Simulation summary

With r²SCAN+rVV10, we obtain for a (102)-oriented YZnAsO surface (P4/nmm) an ionization energy of 3.9 eV.
With r2SCAN, we obtain for the (011) surface of yttrium bismuth oxide (Y3BiO7) (Cmcm) an ionization energy of 6.1 eV.
With r²SCAN+rVV10, we obtain for a (110)-oriented zinc telluride surface an ionization energy of 5.4 eV. When the (110) surface of ZnTe (F-43m) is measured, the ionisation energy is 5.76 eV ((110) face).
With r²SCAN+U, we obtain for the (110) surface of MnSiO3 (C2/c) an ionization energy of 6.1 eV.
Calculations on the (10-14) surface of calcite-type InBO3 (R-3c) with r²SCAN+rVV10 yield an ionization energy of 7.1 eV.
With r²SCAN+rVV10, we obtain for the (010) surface of PtGeSe (Pca21) an ionization energy of 5.6 eV.
With r2SCAN, we obtain for a (101)-oriented potassium trithiostannate surface (P-1) an ionization energy of 5.3 eV.
Calculations on the (21-1) surface of yttrium zirconium oxide (Y2ZrO5) (P2_1/c) with r2SCAN yield an ionization energy of 6.2 eV.